Simulation summary

Formula; Symmetry; System; Theory; Atomic volume [Å³/atom]; measured
trigonal SnSi5C6; P3m1, trigonal; 4.5 GPa; GFN1-xTB (tight binding); 11.3; -
Nb2Se3; P21/m; +2.4% uniaxial strain along [100]; GFN1-xTB (tight binding); 18.4; unstrained Nb2Se3 (P21/m): volume = 20.02 Å³/atom (diffraction)
rocksalt magnesium selenide; -; -; DFT (LDA); 19.7; -
wurtzite indium phosphide; P6_3mc, hexagonal; -; WC; 25.3; InP (F-43m): volume = 25.27 Å³/atom (diffraction)
monoclinic CsBSe3; P2_1/c, monoclinic; -; MACE-MPA-0+D3(BJ) (machine-learned potential); 28.2; volume = 28.56 Å³/atom (diffraction)
orthorhombic KBiHf2O6; Amm2, orthorhombic; Amm2 starting geometry; DFT (PBE); 14.6; -
monoclinic ordered Ta0.6Nb0.4C; C2/m, monoclinic; -; WC; 11.1; -
W4BO; I-4m2; -; DFT (PBE); 12.7; -
trigonal GeSi2; P-3m1, trigonal; -; revPBE; 22.2; -
tetragonal CuAgCl2; P-4m2, tetragonal; 3 GPa; DFT (PBEsol); 20.2; -
orthorhombic ordered Ga0.2Al0.8P; Imm2, orthorhombic; uniaxially strained by +1% along [010]; DFT (PBE); 21.0; -
Hf3NbO8; Pm-3m; at 3 GPa; MACE-MPA-0 (machine-learned potential); 10.7; -
tetragonal YSc2InN4; I4/mmm, tetragonal; -; DFT (PBEsol); 12.4; -
tetragonal MgPbF6; P4/mmm, tetragonal; 4.5 GPa; DFT (PBEsol); 16.8; MgPbF6 (R-3) at ambient pressure: volume = 13.88 Å³/atom (diffraction)
Fe5CoSe6; P-3m1; -; DFT (PBE); 15.9; -
CuInSe2; P63/mmc; -; PBEsol+U; 26.2; CuInSe2 (I-42d): volume = 24.29 Å³/atom (diffraction)